Simulation summary

According to MACE-MPA-0 (machine-learned potential), CaCdO₂ in P3₁21, no. 152 has a ΔEf of -2.0 eV per atom.
According to DFT-r2SCAN, Li₂SrSiS₄ in I4̄2m, no. 121 has a static dielectric constant of 9.
According to DFT (LDA), FeNiP in P-62m (+5.4% shear strain between [11-20] and [0001]) has a density of electronic states g(E) within roughly 0.2 eV on either side of the Fermi level of 0.726 states/eV per atom, a degree of spin polarisation around EF of -65.86 % and a largest local spin magnetic moment μ_spin of 1.296 Bohr magnetons.
At the HISS level, HfTiAgCu in P4mm, no. 99 shows a calculated band gap Eg of 0.0 eV.
At the HISS level, InBi in P4/nmm, no. 129 (remark: doubtful) shows a mean Fermi speed of 7.128 10⁵ m/s.
According to DFT-PBEsol, SrCaAg₂Cu₂Si₄ in C222, no. 21 has an atomic volume of 18 Å³/atom.
At the DFT-r2SCAN level, WAs2 in C2/m (-1% biaxial strain in the (001) plane) shows a lattice parameter a of 8.981 angstrom, a length of lattice vector b of 3.315 angstrom, a cell length c of 7.741 angstrom, a volumetric mass density of 11.01 g/cm³, a ⟨dNN⟩ of 2.526 angstrom and a minimum first-shell distance around As of 2.407 angstrom. As measured, WAs2 (C2/m) has a = 9.079, b = 3.318, c = 7.692 Å (on the paper's own axes).
According to DFT-r2SCAN, CaAl₂La in Fm3̄m, no. 225 has a calculated band gap Eg of 0.0 eV.
At the PBEsol+D3 level, Cu₂SnS₃ in Cmc2₁, no. 36 shows an atomic volume of 19 Å³/atom. Experiment gives Cu2SnS3 (Cc) a volume of 20.11 Å³/atom (diffraction).
At the DFT-HSE06 level, MgZnSSe in Pmm2 (-1% biaxial strain in the (001) plane) shows an atomic volume of 23 Å³/atom.
At the DFT-r2SCAN level, Zr₆IrPd in I4/mmm, no. 139 shows a phonon-limited in-plane resistivity ρab at 300 K of 56.21 uOhm cm, a phonon resistivity ρph parallel to c at T = 300 K of 61.85 uOhm cm, a λe-ph of 0.704 and an electron MFP at 300 K of 2.931 nm.
According to r²SCAN0, CsNO₃ in Pmmn, no. 59 ((100)-plane biaxial strain: +1%) has a calculated min. direct gap of 6.339 eV.
According to DFT-r2SCAN, AgBTe₂ in Cc, no. 9 (at 4 GPa) (remark: doubtful: it relaxed to a cell whose proportions differ from the given one's by over 8%) has a static dielectric constant of 14.
According to LDA (VWN), AgIrS2 in P-3m1 (on the lattice of NaIrS2) has a calculated band gap Eg of 0.2 eV.
According to DFT-PBEsol, Sr₂AgO₂Br in R3̄m, no. 166 has a frequency of the lowest Γ-point optical mode (negative values denote imaginary frequencies) of 53.99 cm^-1, an average electronic part of the relative permittivity of 3.979, a direction-averaged n(0) of 1.995 and a signed birefringence (nε − nω) of -0.029.
According to r²SCAN+rVV10, CsVOBr₃Cl in P1, no. 1 (remark: doubtful) has an average electron effective mass of 3.83 m_e.
According to MS2, Zr₂RuPd in Fm3̄m, no. 225 has a ΔEf of -0.6 eV per atom.
According to DFT-PBEsol, Ga3NP2 in Imm2 has a GH of 62.61 GPa, a modulus of elasticity (Hill average) of 156.7 GPa, a Poisson's ratio (Hill) of 0.251, an empirical Vickers hardness estimate of 9.455 GPa and a vL (polycrystal) of 6.327 km s⁻¹.
According to DFT-PBEsol, GeSiS4 in I-4 has a bulk modulus K of 24 GPa.
According to PET-OMAD-S (machine-learned potential), RuPt₇ in Fm3̄m, no. 225 has a frequency of the lowest Γ-point optical mode (negative values denote imaginary frequencies) of 92.59 cm^-1.
At the DD-PBE0 level, reidite (ZrSiO₄) ((001)-plane biaxial strain: +2.4%) shows a calculated band gap Eg of 6.4 eV. In the lab, unstrained ZrSiO4 (amorphous) shows a band gap of 6.0 eV.
At the AK13 level, CdHgZn6S8 in P3m1 shows a harmonic mean of the directional hole effective masses of 0.852 m_e.
According to DFT (LDA), NiCuBi₂ in P3̄m1, no. 164 has a frequency of the lowest Γ-point optical mode (negative values denote imaginary frequencies) of 82.38 cm^-1.
At the BEEF-vdW level, W₃Ir in Pm3̄n, no. 223 shows a density of electronic states g(E) within roughly 0.2 eV on either side of the Fermi level of 1.003 states/eV per atom, a GH of 134.0 GPa, a modulus of elasticity (Hill average) of 351.3 GPa, a C11 of 604.7 GPa, a C12 of 161.8 GPa and a C44 of 94.59 GPa.